First-principles data

[HSE06] Al8SiCN4S2 (Amm2), -4.5% uniaxial strain along [100], other dimensions held: density of states within about 0.4 eV of the Fermi level = 0.061 states/eV per atom
[PBEsol] SrTa4O11 (P6322), +1% uniaxial strain along [1-100]: volume = 13.1 Å³ per atom [experimental value: unstrained SrTa4O11 (P6322): volume 13.05 Å³/atom (295 K, diffraction)]
[PBEsol] Hg3Mn3S4Te2 (P3m1, No. 156): net magnetic moment = 1.24 μB per atom
[PET-OMat-S (machine-learned potential)] CdAg2GeSeTe3 (Ama2, No. 40): formation energy = -0.21 eV per atom
[PBEsol] Y6As2SbBi3 (C2/m, No. 12), under 4 GPa: volume = 26.3 Å³ per atom
[PBEsol] AlNa2H5 (P4/mmm, No. 123), +3.6% (110) biaxial strain, out-of-plane dimension fixed: mean electron effective mass = 0.44 electron masses
[WC] rocksalt GaP (Fm-3m, No. 225): density of states within about 0.2 eV of the Fermi level = 0.526 states/eV per atom, mean Fermi velocity = 8.373 10⁵ m/s
[optB86b-vdW] GaZnPdPt (P4mm, No. 99): formation energy = -0.55 eV per atom
[PBEsol] Ta4Ca3NaN8 (R-3m, No. 166): calculated band gap = 0.00 eV
[PBEsol] Zr2La2S7 (Fd-3m, No. 227): mean electron effective mass = 0.35 electron masses
[vdW-DF3-opt1] CrVNb2 (P4/mmm, No. 123): volume = 14.9 Å³ per atom
[PET-MAD-S 1.6 (machine-learned potential)] Rh5Ge (C2/m): shear modulus (Hill average) = 76.67 GPa, Young's modulus (Hill average) = 205.8 GPa, Poisson's ratio (Hill average) = 0.343, longitudinal speed of sound in a polycrystal = 5.213 km/s, transverse speed of sound in a polycrystal = 2.551 km/s, elastic Debye temperature = 355.7 K
[PBEsol] Pb2SnZnS4 (Pm): median energy of the optical transitions = 4.002 eV
[PET-MAD-S 1.6 (machine-learned potential)] Mo3AsP2 (R32, No. 155), 58% unlike-species pairs, R32 ordering: energy relative to the R32 order with 67% unlike pairs = -10.41 meV/atom
[HSEsol] Pd8In2SnPbSb4 (Cmmm): volume = 19.8 Å³ per atom
[HSE12s] Au2Ca2STeF2 (P4mm, No. 99): calculated band gap = 0.81 eV
[HSE06] GaInPAs (Pmm2, No. 25): calculated smallest direct gap = 1.145 eV
[r2SCAN] ZnNa4P2 (R-3m, No. 166): hole mass (harmonic mean over directions) = 0.913 m_e
[r2SCAN] CaBeO2 (I-42d, No. 122), under biaxial strain of +1.5% in the (001) plane: median energy of the optical transitions = 10.02 eV, energy relative to the unstrained cell = 3.589 meV/atom, mean in-plane stress, positive in tension = 3.994 GPa
[TM] Zr3MgO (Cmcm, No. 63) (remark: doubtful: it includes the strain energy of another functional's geometry): formation energy = -1.12 eV per atom
[ωB97X] Hg4Mg2SSe5 (P3m1, No. 156): calculated smallest direct gap = 4.473 eV
[HSE06] TiTe3 (P4/mmm), on the lattice of SnTe3: density of states within about 0.2 eV of the Fermi level = 0.281 states/eV per atom, spin polarisation near the Fermi level = 18.38 %, largest spin moment on one atom = 1.663 μB
[PBEsol] CsLaSeTe (R3m): hole mass (harmonic mean over directions) = 0.538 m_e, shear modulus (Hill average) = 16.59 GPa, Young's modulus (Hill average) = 42.11 GPa, elastic constant C11 = 53.53 GPa, elastic constant C12 = 16.89 GPa
[PBEsol+DMFT] AgPdY2 (Fm-3m, No. 225): calculated band gap = 0.00 eV